Q: What does SCAN give for Cd₂SnPbGe₂P₂As₂ in P1, No. 1?
A: The near-Fermi-level density of states (DOS, window half-width ≈ 0.2 eV) is 0.080 states/eV per atom.

Q: What does OFR2 give for PtIr₂Cu in P4/mmm, No. 123?
A: The cell volume per atom is 14 Å³ per atom.

Q: What does DFT-PBEsol give for CoZn in Pm-3m?
A: The elastic tensor component C12 is 171.9 GPa, the elastic tensor component C44 is 146.5 GPa and the isotropic Poisson ratio (VRH) is 0.330.

Q: What does DFT-r2SCAN give for In₂Al₂P₃As in R3m, No. 160 ((0001) biaxial strain, ε = +1.5%) (remark: without LO-TO splitting)?
A: The highest-frequency Γ mode without LO–TO splitting is 436 cm⁻¹.

Q: What does DFT-r2SCAN give for ε-iron monosilicide in P2₁3, No. 198 (+3% (001) biaxial strain, out-of-plane dimension fixed)?
A: The strain-induced change in total energy is 31.50 meV per atom and the average in-plane stress (tensile positive) is 14.68 GPa.

Q: What does DFT-PBEsol give for Mo2RhNi in Pmmm?
A: The bulk elastic modulus is 279 GPa.

Task: estimate the WC result for CsZnTlH4 in I4mm.
Answer: cell volume per atom 16 Å³ per atom

Task: estimate the DFT-PBEsol result for Rh₃CoGa₂ in P2/m, No. 10 (remark: doubtful: it relaxed to a cell whose proportions differ from the given one's by over 8%).
Answer: lowest ω_opt(Γ) (< 0 if imaginary) 68.84 cm⁻¹

Q: What does DFT-PBEsol give for HfTa2W3 in P-3m1 (on the lattice of TiTa2W3)?
A: The bulk resistivity at room temperature is 13 μΩ·cm.

Task: estimate the optB88-vdW result for TiSnPtS₆ in P3m1, No. 156 (applied [11̄00]–[112̄0] shear of +1.8%) (remark: doubtful: the cells may differ in a second way, such as a distortion that only some of them made, so their differences needn't come from the stated change).
Answer: strain-induced change in total energy 1.036 meV per atom

Q: What does DFT-PBEsol give for Ti₂Ru₃PtAl₂ in I4̄m2, No. 119?
A: The calculated band gap is 0.0 eV.

Q: What does DFT-HSE06 give for BaSrMo2O8 in Pm?
A: The calculated band gap is 5.7 eV.
Experimentally, BaSrMo2O8 (alloy, I41/a) has a band gap of 4.71 eV (nanostructure, UV-visible absorption).

Task: estimate the WC result for ZnTe in P6422 (+2.25% uniaxial strain along [0001]).
Answer: strain-induced change in total energy 2.667 meV per atom and σ (uniaxial, tension positive) 1.547 GPa

Q: What does r²SCAN-L give for BeO (beryllium oxide) in P4₂/mnm, No. 136 (-0.5% [001] uniaxial strain)?
A: The cell volume per atom is 7 Å³ per atom.
When unstrained BeO (P42/mnm) is measured, the volume is 6.97 Å³/atom (diffraction).

Q: What does PBEsol0+SOC give for In₂Ga₃AsP₄ in Imm2, No. 44?
A: The calculated band gap is 2.1 eV.

Task: estimate the MACE-MPA-0 (machine-learned potential) result for LuBiO4 in P2/c (remark: without LO-TO splitting).
Answer: highest-frequency Γ mode without LO–TO splitting 563 cm⁻¹

Q: What does DFT-HSE06 give for HfCu₄Au in F4̄3m, No. 216 (fixed HfNi₄Au cell)?
A: The near-Fermi-level density of states (DOS, window half-width ≈ 0.2 eV) is 0.386 states/eV per atom.

Q: What does DFT-r2SCAN give for Pt4Pd6LiAg in I4/mmm (remark: without LO-TO splitting)?
A: The highest-frequency Γ mode without LO–TO splitting is 331 cm⁻¹.

Q: What does DFT-PBEsol give for CsNaLiP in R3m, No. 160?
A: The bulk elastic modulus is 15 GPa.

Q: What does DFT-r2SCAN give for Hf3TaPd2Si4 in Cm?
A: The E_f is -0.8 eV atom⁻¹.

Q: What does PET-MAD-S 1.6 (machine-learned potential) give for InGaN₂ in P2/m, No. 10?
A: The E_f is 0.0 eV atom⁻¹.

Q: What does DFT-HSE06 give for TaRuPt4 in F-43m?
A: The cell volume per atom is 16 Å³ per atom.

Task: estimate the DFT-r2SCAN result for NbRhPtAg in I4̄m2, No. 119.
Answer: cell volume per atom 16 Å³ per atom

Task: estimate the DFT-PBEsol result for Pt₂Te in P6₃/mmc, No. 194.
Answer: near-Fermi-level density of states (DOS, window half-width ≈ 0.2 eV) 0.468 states/eV per atom

Q: What does rMS-RPBEl give for Sr₂GaO₄ in I4/mmm, No. 139?
A: The cell volume per atom is 14 Å³ per atom.

Q: What does DFT-PBEsol give for AlLaZnIn₂ in I4̄m2, No. 119?
A: The lowest ω_opt(Γ) (< 0 if imaginary) is -44.94 cm⁻¹.

Q: What does WC give for KSrBiI₆ in P312, No. 149?
A: The cell volume per atom is 47 Å³ per atom.

Q: What does DFT-r2SCAN give for TlCu3O2 in P-3m1 (remark: doubtful: it relaxed to a cell whose proportions differ from the given one's by over 8%)?
A: The lowest ω_opt(Γ) (< 0 if imaginary) is 33.55 cm⁻¹.

Task: estimate the r²SCAN+D3(BJ) result for YZr4O9 in P1 (at 2.5 GPa).
Answer: cell volume per atom 12 Å³ per atom

Task: estimate the PET-MAD-S 1.6 (machine-learned potential) result for Cu₂ZnSnS₃Se in P1, No. 1.
Answer: cell volume per atom 21 Å³ per atom

Task: estimate the revTPSS result for L12 TiPd₃ ((001) biaxial strain, ε = -1%).
Answer: near-Fermi-level density of states (DOS, window half-width ≈ 0.2 eV) 0.509 states/eV per atom, mean carrier speed at the Fermi energy 2.209 10⁵ m/s, strain-induced change in total energy 3.137 meV per atom and average in-plane stress (tensile positive) -3.151 GPa

Task: estimate the DFT-HSE06 result for A15 trichromium silicide ((111) biaxial strain, ε = -2%) (remark: without LO-TO splitting).
Answer: highest-frequency Γ mode without LO–TO splitting 463 cm⁻¹